Simulation summary

Crystal, Case, Functional, Remark, Valence band maximum below the vacuum level [eV], experimental value
rutile (TiO2), "(100)-oriented surface, 6.9 Å thick", HSEsol, -, 8.95, "TiO2 (P42/mnm): ionisation energy = 7.36 eV (single crystal, (001) face, photoelectron spectroscopy)"
Mn2NiPtCl8, 2D form, DFT-PBEsol, not the ground state, 5.84, -